DFT results

Q: What does MS2 give for TiSnO4 (I-4m2) (remark: doubtful: it includes the strain energy of another functional's geometry)?
A: The formation energy per atom is -2.39 eV per atom.

Task: estimate the PBEsol result for tetragonal Cs5AgCl4 (I4/mmm, #139) (uniaxial [001] strain of +1.6%).
Answer: computed band gap 1.37 eV

Task: estimate the GFN1-xTB (tight binding) result for β-tin germanium (I41/amd, #141).
Answer: cell volume per atom 19.2 Å^3/atom
Measurements on Ge (Fd-3m) find a volume of 22.64 Å³/atom (298 K, diffraction).

Q: What does r²SCAN give for trigonal NiCu2 (P-3m1, #164) (uniaxial [11-20] strain of +1.5%)?
A: The computed band gap is 0.00 eV.

Q: What does PBEsol give for rhombohedral In4AlAsP4 (R3m, #160)?
A: The min. optical phonon freq. at Γ (imag. as negative) is 35.42 cm-1, the mean phonon thermal conductivity κph at a temperature of 300 K is 19.73 W m-1 K-1, the basal-plane (⊥ c) lattice thermal conductivity at T = 300 K is 22.82 W m-1 K-1 and the Tr(κL)/3 at 300 K with zero isotopic mass variance is 19.78 W m-1 K-1.

Q: What does r²SCAN give for rhombohedral Sc3Al2AgSe8 (R3m, #160) (remark: without LO-TO splitting)?
A: The highest optical phonon frequency at Γ is 336 cm-1.

Task: estimate the r2SCAN+SOC result for LaPtSi (I41md).
Answer: cell volume per atom 22.2 Å^3/atom

Q: What does LAK give for VMo2P3 (R32) (remark: doubtful: it includes the strain energy of another functional's geometry)?
A: The formation energy per atom is -0.68 eV per atom.

Task: estimate the r²SCAN result for tetragonal aluminium arsenide (P42/mnm, #136).
Answer: calculated density 3.533 g/cc, mean NN distance 2.441 angstrom, lattice constant a 6.892 angstrom, c 4.033 angstrom and avg. NN distance at the As site (4 neighbors) 2.458 angstrom
In the lab, AlAs (zincblende, F-43m) shows a density of 3.76 g/cm³ (calculated from lattice parameter).

Q: What does MACE-MPA-0 (machine-learned potential) give for tetragonal Au4GaAl3 (P4/mmm, #123) (remark: without LO-TO splitting)?
A: The highest optical phonon frequency at Γ is 230 cm-1.

Q: What does HSE06 give for tetragonal CoAuSn (I4/mmm, #139)?
A: The min. optical phonon freq. at Γ (imag. as negative) is 67.93 cm-1.

Q: What does PET-MAD-S 1.6 (machine-learned potential) give for cubic LuPdCuSn (F-43m, #216)?
A: The modulus of rigidity (Hill average) is 35.69 GPa, the Hill-averaged Young's modulus is 96.30 GPa, the single-crystal elastic constant C11 is 133.6 GPa, the single-crystal elastic constant C12 is 92.57 GPa, the single-crystal elastic constant C44 is 51.73 GPa and the polycrystalline Poisson's ratio ν (Hill average) is 0.349.

Task: estimate the HSE06+D3(BJ) result for triclinic ZrAuF6 (P-1, #2).
Answer: computed band gap 0.00 eV

Task: estimate the PET-OMat-S (machine-learned potential) result for tetragonal MgAg3 (I4/mmm, #139).
Answer: cell volume per atom 17.9 Å^3/atom
In the lab, MgAg3 (Pm-3m) shows a volume of 17.34 Å³/atom (diffraction).

Q: What does rVV10 give for rhombohedral Sc2SeTe2 (R-3m, #166) (+0.75% [1-100]/[11-20] shear strain) (remark: without LO-TO splitting)?
A: The highest optical phonon frequency at Γ is 252 cm-1.

Q: What does AM05 give for monoclinic AlGa2P2Sb (Cm, #8)?
A: The formation energy per atom is -0.30 eV per atom.

Task: estimate the r²SCAN result for rhombohedral SbInTe2 (R-3m, #166).
Answer: modulus of rigidity (Hill average) 23.32 GPa, Hill-averaged Young's modulus 57.48 GPa, single-crystal elastic constant C11 70.53 GPa, single-crystal elastic constant C12 18.58 GPa, single-crystal elastic constant C13 25.70 GPa and single-crystal elastic constant C33 45.25 GPa

Q: What does QSGW give for trigonal magnesium monoxide (P3m1, #156)?
A: The computed band gap is 7.66 eV.
When MgO (rock salt, Fm-3m) is measured, the band gap is 7.7 eV.

Q: What does Stillinger-Weber (force field) give for Hg3SSe2 (P31m)?
A: The single-crystal elastic constant C44 is 18.46 GPa, the polycrystalline Poisson's ratio ν (Hill average) is 0.339, the longitudinal wave velocity of the polycrystalline aggregate is 3.221 km/s, the polycrystalline transverse sound velocity is 1.590 km/s and the Debye characteristic temperature from elastic data is 176.9 K.

Q: What does PBEsol give for tetragonal MgTi2Pd3 (P4/mmm, #123)?
A: The bulk resistivity × MFP, basal plane is 9.130 10⁻¹⁶ Ω m², the c-axis resistivity–mean free path product is 8.562 10⁻¹⁶ Ω m², the polycrystalline Poisson's ratio ν (Hill average) is 0.328, the longitudinal wave velocity of the polycrystalline aggregate is 5.181 km/s, the polycrystalline transverse sound velocity is 2.619 km/s and the Debye characteristic temperature from elastic data is 353.0 K.

Task: estimate the PET-MAD-S 1.6 (machine-learned potential) result for hexagonal Ti4GaGe (P-6m2, #187).
Answer: min. optical phonon freq. at Γ (imag. as negative) 94.66 cm-1

Q: What does PBEsol give for AgScZr2 (Pmm2)?
A: The bulk modulus K is 91 GPa.

Q: What does r²SCAN give for rhombohedral LaPd2Sb (R-3m, #166)?
A: The bulk resistivity × MFP, basal plane is 14.81 10⁻¹⁶ Ω m² and the c-axis resistivity–mean free path product is 28.43 10⁻¹⁶ Ω m².

Task: estimate the rigid-ion Morse (force field) result for Ruddlesden-Popper dibarium stannate (I4/mmm, #139) (uniaxial [001] strain of -0.5%).
Answer: strain energy per atom 0.196 meV atom⁻¹ and uniaxial normal stress (compression negative) -0.783 GPa